Computed values

BaAg2SiSTe3 (P1), neutral S-on-Te antisite (site 2 of 3), 32-atom cell / DFT-HSE06 / calculated largest spacing between adjacent energy levels near the Fermi level 1.317 eV / calculated E_gap (HOMO-LUMO) 1.317 eV
Zn2CdSeTe2 (C222), Li_i^× defect, 24 atoms/cell / r2SCAN+SOC / calculated largest spacing between adjacent energy levels near the Fermi level 0.411 eV / calculated E_gap (HOMO-LUMO) 0.000 eV
chalcopyrite MgSiAs2, Cl_As defect, 3.12% Cl doping / DD-RSH-CAM (remark: doubtful: the cell's symmetry or starting geometry may have kept it from a lower structure) / calculated largest spacing between adjacent energy levels near the Fermi level 0.959 eV / calculated E_gap (HOMO-LUMO) 0.959 eV / total spin magnetic moment of the cell 2 μB / largest local spin magnetic moment μ_spin 0.234 μB; vs experimental value: undoped MgSiAs2 (I-42d): band gap = 1.83 eV
Mg2BaS3 (Immm), V_Mg^× defect, 30 atoms/cell / DFT-HSE06 (remark: doubtful: the moment doesn't fit the electron count, so bands are partly filled on this k-mesh) / calculated largest spacing between adjacent energy levels near the Fermi level 2.431 eV / calculated E_gap (HOMO-LUMO) 0.000 eV / total spin magnetic moment of the cell 1.75 μB / largest local spin magnetic moment μ_spin 0.395 μB